Calculated properties

formula; space group; method; result; experiment
rhombohedral AgIn4; R-3m; DFT (r2SCAN); volume 24 Å³/atom; -
trigonal PbMgZnSe3; P3m1; DFT (r2SCAN); formation energy -0.9 eV/atom; -
B2 TiPt; -; HSE12; volume 16 Å³/atom; volume = 16.26 Å³/atom (diffraction)
monoclinic MoPt2Se6; C2/m; r²SCAN+rVV10; volume 22 Å³/atom; -